Simulation summary

## AuGaAl (space group F-43m)
GGA-PBEsol results
remark: without LO-TO splitting
highest optical phonon frequency at Γ: 233 cm⁻¹

## rocksalt YSe, -1.2% biaxial strain in the (001) plane
r²SCAN results
remark: without LO-TO splitting
highest optical phonon frequency at Γ: 222 cm⁻¹

## ZnCdSeTe (space group P3m1), +0.5% biaxial strain in the (0001) plane
GGA-PBE results
remark: without LO-TO splitting
highest optical phonon frequency at Γ: 192 cm⁻¹

## Na₂HCl (space group R-3m), +0.5% biaxial strain in the (10-10) plane
PBEsol+D3(BJ) results
remark: without LO-TO splitting
highest optical phonon frequency at Γ: 702 cm⁻¹

## CdHgZnTe3 (space group Imm2)
SevenNet-l3i5 (machine-learned potential) results
remark: without LO-TO splitting
highest optical phonon frequency at Γ: 164 cm⁻¹

## BN (space group P-6m2), +2% biaxial strain in the (0001) plane
GFN1-xTB (tight binding) results
remark: without LO-TO splitting
highest optical phonon frequency at Γ: 1140 cm⁻¹
experimental value: unstrained BN (hexagonal, AA' stacking, P63/mmc): highest zone-centre phonon 1366 cm⁻¹ (Raman spectroscopy)

## AlCo₂Ti (space group P4/mmm)
GGA-PBEsol results
remark: without LO-TO splitting
highest optical phonon frequency at Γ: 402 cm⁻¹

## WTiCN (space group R3m)
PET-OMAD-S (machine-learned potential) results
remark: without LO-TO splitting
highest optical phonon frequency at Γ: 720 cm⁻¹

## LiBr (space group Fm-3m), on the lattice of LiCl
GGA-PBEsol results
remark: without LO-TO splitting
highest optical phonon frequency at Γ: 302 cm⁻¹
experimental value: LiBr (NaCl structure, Fm-3m): zone-centre TO phonon 179 cm⁻¹ (film, 200 K, infrared transmission)

## HfNiPb (space group F-43m)
PET-OMat-S (machine-learned potential) results
remark: without LO-TO splitting
highest optical phonon frequency at Γ: 204 cm⁻¹

## orthorhombic perovskite TiBaO₃
GGA-PBEsol results
remark: without LO-TO splitting
highest optical phonon frequency at Γ: 521 cm⁻¹
experimental value: highest zone-centre phonon 532 cm⁻¹ (Raman scattering)

## Cd₂Hg₂SeSTe₂ (space group Pmm2)
Stillinger-Weber (force field) results
remark: without LO-TO splitting
highest optical phonon frequency at Γ: 341 cm⁻¹

## GeSiC2 (space group P-4m2)
LDA results
remark: without LO-TO splitting
highest optical phonon frequency at Γ: 799 cm⁻¹

## low quartz (SiO₂), at 1.5 GPa
LDA results
remark: without LO-TO splitting
highest optical phonon frequency at Γ: 1139 cm⁻¹
experimental value: SiO2 (P3221) at ambient pressure: highest zone-centre phonon 1157 cm⁻¹ (1.5 K, infrared reflectivity fit)

## PbCdLi₂ (space group Fm-3m)
r²SCAN results
remark: without LO-TO splitting
highest optical phonon frequency at Γ: 284 cm⁻¹

## TiZrBa₂O₆ (space group Fm-3m), +0.5% uniaxial strain along [110]
PET-OMat-S+D3(BJ) (machine-learned potential) results
remark: without LO-TO splitting
highest optical phonon frequency at Γ: 763 cm⁻¹

## GeSi₅ (space group P3m1), at 1 GPa
GFN1-xTB (tight binding) results
remark: without LO-TO splitting
highest optical phonon frequency at Γ: 452 cm⁻¹

## NiMoSi (space group F-43m)
GGA-PBE results
remark: without LO-TO splitting
highest optical phonon frequency at Γ: 284 cm⁻¹

## rocksalt ZnO
GGA-PBE results
remark: without LO-TO splitting
highest optical phonon frequency at Γ: 210 cm⁻¹
experimental value: ZnO (P63mc): highest zone-centre phonon 552 cm⁻¹ (the silent B1 mode, at 10 K, by inelastic neutron scattering, on a single crystal)

## WS2, sheet, +3% biaxial strain in its plane
LDA results
remark: without LO-TO splitting
highest optical phonon frequency at Γ: 427 cm⁻¹

## AlGa₂As₂Sb (space group P3m1), +1% uniaxial strain along [11-20]
PET-OMat-S (machine-learned potential) results
remark: without LO-TO splitting
highest optical phonon frequency at Γ: 320 cm⁻¹

## ZnBe₃S₃Se (space group R3m)
GGA-PBEsol results
remark: without LO-TO splitting
highest optical phonon frequency at Γ: 615 cm⁻¹

## MoNbS₂Se₂ (space group P-6m2)
GFN1-xTB (tight binding) results
remark: doubtful: it relaxed to a cell whose proportions differ from the given one's by over 8%; without LO-TO splitting
highest optical phonon frequency at Γ: 340 cm⁻¹

## wurtzite AlP (space group P6₃mc), +2% uniaxial strain along [1-100]
GGA-PBEsol results
remark: without LO-TO splitting
highest optical phonon frequency at Γ: 427 cm⁻¹

## Rb2NiTe2 (space group Immm), +1.5% shear strain between [100] and [010]
LDA results
remark: without LO-TO splitting
highest optical phonon frequency at Γ: 255 cm⁻¹

## Pb2HfSnO6 (space group C2/m)
LDA results
remark: without LO-TO splitting
highest optical phonon frequency at Γ: 780 cm⁻¹

## ZnCd₂S₂Se (space group Imm2), -2.4% biaxial strain in the (010) plane
GGA-PBE results
remark: without LO-TO splitting
highest optical phonon frequency at Γ: 288 cm⁻¹

## NbW (space group Pm-3m), on the lattice of WMo
MACE-MPA-0 (machine-learned potential) results
remark: without LO-TO splitting
highest optical phonon frequency at Γ: 252 cm⁻¹

## ordered Mg₀.₇₅Cd₀.₂₅O (space group Pm-3m), +2% biaxial strain in the (001) plane, other dimensions held
GGA-PBEsol results
remark: without LO-TO splitting
highest optical phonon frequency at Γ: 561 cm⁻¹

## SnZnN₂ (space group R3m)
PET-OMAD-S+D3(BJ) (machine-learned potential) results
remark: without LO-TO splitting
highest optical phonon frequency at Γ: 642 cm⁻¹

## Ti₂SnPb₃O₉ (space group Cm)
r²SCAN results
remark: without LO-TO splitting
highest optical phonon frequency at Γ: 793 cm⁻¹

## Nb₂TaRb₃O₉ (space group Cm)
MACE-MPA-0 (machine-learned potential) results
remark: doubtful; without LO-TO splitting
highest optical phonon frequency at Γ: 784 cm⁻¹